Simulation summary

formula, symmetry, system, method, theoretical E_gap [eV], experimental value
4H-Ag, P63/mmc, "(11-20) surface, 5.7 Å film", DFT-PBEsol, 0.00, "bulk Ag (Fm-3m): band gap 0 eV (a metal, no gap)"
In6Ga2Bi, C2/m, "(010) surface, 9.4 Å film", DFT-HSE06, 0.00, -
PbSrO₂, P4/mmm, -, DFT-HSE06, 0.81, -
Ca2MnO4, Pbam, "(010) surface, 9.2 Å film", PBEsol+DMFT, 1.89, -